Computed values

Nb<sub>2</sub>LiNaS<sub>4</sub> in P-3m1
functional: r²SCAN
elastic constant C13: 35.96 GPa
elastic constant C33: 143.4 GPa
elastic constant C44: 47.52 GPa
Poisson's ratio (Hill average): 0.222
longitudinal speed of sound in a polycrystal: 6.183 km/s
transverse speed of sound in a polycrystal: 3.696 km/s

Ca3SeO6 in R-3
functional: GGA-PBEsol
elastic constant C13: 64.20 GPa
elastic constant C33: 212.6 GPa
elastic constant C44: 50.16 GPa
Poisson's ratio (Hill average): 0.295
longitudinal speed of sound in a polycrystal: 6.987 km/s
transverse speed of sound in a polycrystal: 3.768 km/s

Ir<sub>6</sub>CrTa in P4/mmm
functional: LDA
elastic constant C13: 253.4 GPa
elastic constant C33: 591.4 GPa
elastic constant C44: 286.5 GPa
largest spin moment on one atom: 1.309 μB
magnetocrystalline anisotropy (positive for an easy axis): -0.210 meV/atom
magnetocrystalline anisotropy per volume (positive for an easy axis): -2.426 MJ/m³

PtCu<sub>2</sub> in P-3m1
functional: GGA-PBEsol
elastic constant C13: 134.1 GPa
elastic constant C33: 318.3 GPa
elastic constant C44: 57.20 GPa
Poisson's ratio (Hill average): 0.333
longitudinal speed of sound in a polycrystal: 4.730 km/s
transverse speed of sound in a polycrystal: 2.367 km/s

ZrTiCN in P4/mmm
functional: GGA-PBEsol
elastic constant C13: 108.0 GPa
elastic constant C33: 525.3 GPa
elastic constant C44: 164.7 GPa
Poisson's ratio (Hill average): 0.210
longitudinal speed of sound in a polycrystal: 9.104 km/s
transverse speed of sound in a polycrystal: 5.518 km/s
experiment: ZrTiCN (alloy, Fm-3m): Poisson's ratio 0.21 (sound velocity)

ZrGe<sub>2</sub>O<sub>6</sub> in P-31m
functional: r²SCAN
elastic constant C13: 156.7 GPa
elastic constant C33: 324.6 GPa
elastic constant C44: 149.8 GPa
Poisson's ratio (Hill average): 0.273
longitudinal speed of sound in a polycrystal: 8.304 km/s
transverse speed of sound in a polycrystal: 4.641 km/s

GaAl4BP6 in P3m1
functional: r²SCAN
elastic constant C13: 48.48 GPa
elastic constant C33: 209.8 GPa
elastic constant C44: 50.69 GPa
Poisson's ratio (Hill average): 0.257
Vickers hardness (empirical estimate): 8.375 GPa
longitudinal speed of sound in a polycrystal: 7.888 km/s

Ta<sub>2</sub>HfBaO<sub>8</sub> in P-3m1
functional: GGA-PBEsol
elastic constant C13: 34.78 GPa
elastic constant C33: 94.24 GPa
elastic constant C44: 18.40 GPa
Poisson's ratio (Hill average): 0.345
longitudinal speed of sound in a polycrystal: 3.948 km/s
transverse speed of sound in a polycrystal: 1.920 km/s

Bi2OS2 in P4/nmm
functional: rVV10
elastic constant C13: 36.30 GPa
elastic constant C33: 78.98 GPa
elastic constant C44: 13.01 GPa
Poisson's ratio (Hill average): 0.321

TiMnLaGe<sub>2</sub> in I-4m2
functional: LDA
elastic constant C13: 84.42 GPa
elastic constant C33: 179.2 GPa
elastic constant C44: 67.46 GPa
largest spin moment on one atom: 1.823 μB
magnetocrystalline anisotropy (positive for an easy axis): 0.025 meV/atom
magnetocrystalline anisotropy per volume (positive for an easy axis): 0.219 MJ/m³

ScGaB2O6 in R-3
functional: r²SCAN
elastic constant C13: 114.7 GPa
elastic constant C33: 251.2 GPa
elastic constant C44: 89.12 GPa
Poisson's ratio (Hill average): 0.280
longitudinal speed of sound in a polycrystal: 8.913 km/s
transverse speed of sound in a polycrystal: 4.931 km/s

NiPt<sub>2</sub>Zr<sub>3</sub>Si<sub>3</sub> in P3m1
functional: GGA-PBEsol
elastic constant C13: 112.1 GPa
elastic constant C33: 272.2 GPa
elastic constant C44: 70.19 GPa
Poisson's ratio (Hill average): 0.310
longitudinal speed of sound in a polycrystal: 5.571 km/s
transverse speed of sound in a polycrystal: 2.926 km/s

Bi<sub>2</sub>Ca<sub>5</sub>OSe in P4/mmm
functional: SG4
elastic constant C13: 24.32 GPa
elastic constant C33: 95.68 GPa
elastic constant C44: 24.64 GPa
Poisson's ratio (Hill average): 0.234
longitudinal speed of sound in a polycrystal: 4.243 km/s
transverse speed of sound in a polycrystal: 2.502 km/s

HfMnSb<sub>2</sub> in P-3m1
functional: HSE12
elastic constant C13: 45.99 GPa
elastic constant C33: 105.4 GPa
elastic constant C44: 57.80 GPa
largest spin moment on one atom: 4.568 μB
Poisson's ratio (Hill average): 0.254
longitudinal speed of sound in a polycrystal: 3.788 km/s

Ni<sub>3</sub>PdPt<sub>2</sub> in P3m1
functional: r²SCAN
elastic constant C13: 130.7 GPa
elastic constant C33: 344.4 GPa
elastic constant C44: 72.16 GPa
largest spin moment on one atom: 1.099 μB
Poisson's ratio (Hill average): 0.318
longitudinal speed of sound in a polycrystal: 4.840 km/s

LiSrSb in P6<sub>3</sub>/mmc
functional: HSE
elastic constant C13: 19.17 GPa
elastic constant C33: 50.92 GPa
elastic constant C44: 30.16 GPa
Poisson's ratio (Hill average): 0.176
longitudinal speed of sound in a polycrystal: 4.173 km/s
transverse speed of sound in a polycrystal: 2.618 km/s

Pd<sub>6</sub>MnTa in P4/mmm
functional: GGA-PBEsol
elastic constant C13: 164.7 GPa
elastic constant C33: 301.9 GPa
elastic constant C44: 128.2 GPa
largest spin moment on one atom: 4.053 μB
Poisson's ratio (Hill average): 0.300
longitudinal speed of sound in a polycrystal: 5.194 km/s

NiCo<sub>3</sub>Mn<sub>4</sub> in P4/mmm
functional: r²SCAN
elastic constant C13: 137.5 GPa
elastic constant C33: 302.1 GPa
elastic constant C44: 132.1 GPa
largest spin moment on one atom: 3.471 μB
orbital moment of the most magnetic element: 0.007 μB
Poisson's ratio (Hill average): 0.262

Ca<sub>4</sub>P<sub>2</sub>HBr in R-3m
functional: r²SCAN
elastic constant C13: 20.16 GPa
elastic constant C33: 34.65 GPa
elastic constant C44: 23.35 GPa
Poisson's ratio (Hill average): 0.240
longitudinal speed of sound in a polycrystal: 4.888 km/s
transverse speed of sound in a polycrystal: 2.858 km/s

SrHSeBr in P6<sub>3</sub>mc
functional: r²SCAN
elastic constant C13: 17.22 GPa
elastic constant C33: 20.06 GPa
elastic constant C44: 12.52 GPa
Poisson's ratio (Hill average): 0.401

Ca2CdO3 in P-3m1
functional: GGA-PBEsol
elastic constant C13: 79.32 GPa
elastic constant C33: 201.9 GPa
elastic constant C44: 58.30 GPa
Poisson's ratio (Hill average): 0.283
longitudinal speed of sound in a polycrystal: 6.465 km/s
transverse speed of sound in a polycrystal: 3.557 km/s

Al<sub>4</sub>SnCo<sub>7</sub> in P-3m1
functional: GGA-PBEsol
elastic constant C13: 100.6 GPa
elastic constant C33: 280.2 GPa
elastic constant C44: 66.04 GPa
largest spin moment on one atom: 1.312 μB
Poisson's ratio (Hill average): 0.324
longitudinal speed of sound in a polycrystal: 6.006 km/s

PdPtIr<sub>2</sub> in P4/mmm
functional: GGA-PBEsol
elastic constant C13: 250.9 GPa
elastic constant C33: 432.5 GPa
elastic constant C44: 180.7 GPa
Poisson's ratio (Hill average): 0.306
longitudinal speed of sound in a polycrystal: 5.024 km/s
transverse speed of sound in a polycrystal: 2.657 km/s

Bi<sub>2</sub>PbO<sub>6</sub> in P-31m
functional: GGA-PBEsol
elastic constant C13: 55.23 GPa
elastic constant C33: 79.22 GPa
elastic constant C44: 37.32 GPa
Poisson's ratio (Hill average): 0.314
longitudinal speed of sound in a polycrystal: 3.970 km/s
transverse speed of sound in a polycrystal: 2.069 km/s

Ga<sub>3</sub>ScC<sub>3</sub> in P6<sub>3</sub>/mmc
functional: GGA-PBEsol
elastic constant C13: 64.72 GPa
elastic constant C33: 269.4 GPa
elastic constant C44: 114.5 GPa
Poisson's ratio (Hill average): 0.193
longitudinal speed of sound in a polycrystal: 7.604 km/s
transverse speed of sound in a polycrystal: 4.690 km/s

NbLaP<sub>2</sub> in R-3m, in the LaHfP<sub>2</sub> lattice
functional: GGA-PBEsol
elastic constant C13: 66.77 GPa
elastic constant C33: 163.7 GPa
elastic constant C44: 84.14 GPa
Poisson's ratio (Hill average): 0.241
longitudinal speed of sound in a polycrystal: 5.484 km/s
transverse speed of sound in a polycrystal: 3.201 km/s

CrVNb<sub>2</sub> in P4/mmm
functional: HSE
elastic constant C13: 138.9 GPa
elastic constant C33: 281.9 GPa
elastic constant C44: 3.88 GPa
Poisson's ratio (Hill average): 0.450
longitudinal speed of sound in a polycrystal: 5.349 km/s
transverse speed of sound in a polycrystal: 1.617 km/s

LaSH in P-6m2
functional: LDA
elastic constant C13: 41.23 GPa
elastic constant C33: 175.2 GPa
elastic constant C44: 50.93 GPa
Poisson's ratio (Hill average): 0.244
longitudinal speed of sound in a polycrystal: 5.519 km/s
transverse speed of sound in a polycrystal: 3.212 km/s

Bi<sub>2</sub>Sb<sub>4</sub>O<sub>8</sub>BrCl in I4/mmm, in the In<sub>2</sub>Sb<sub>4</sub>O<sub>8</sub>BrCl lattice
functional: GGA-PBEsol
elastic constant C13: 65.84 GPa
elastic constant C33: 141.0 GPa
elastic constant C44: 47.92 GPa
Poisson's ratio (Hill average): 0.302
longitudinal speed of sound in a polycrystal: 4.842 km/s
transverse speed of sound in a polycrystal: 2.580 km/s

Cr<sub>2</sub>LaSiGeC in P4mm
functional: HSE
elastic constant C13: 52.63 GPa
elastic constant C33: 223.0 GPa
elastic constant C44: 82.42 GPa
largest spin moment on one atom: 2.255 μB
Poisson's ratio (Hill average): 0.203
longitudinal speed of sound in a polycrystal: 6.232 km/s

Rb<sub>2</sub>Cs<sub>4</sub>SbP in P-6m2
functional: r²SCAN
elastic constant C13: 5.09 GPa
elastic constant C33: 24.41 GPa
elastic constant C44: 3.70 GPa
Poisson's ratio (Hill average): 0.315
longitudinal speed of sound in a polycrystal: 2.214 km/s
transverse speed of sound in a polycrystal: 1.150 km/s

Al<sub>2</sub>CuRu in P4/mmm
functional: GGA-PBEsol
elastic constant C13: 125.3 GPa
elastic constant C33: 250.7 GPa
elastic constant C44: 108.8 GPa
Poisson's ratio (Hill average): 0.274
longitudinal speed of sound in a polycrystal: 6.486 km/s
transverse speed of sound in a polycrystal: 3.619 km/s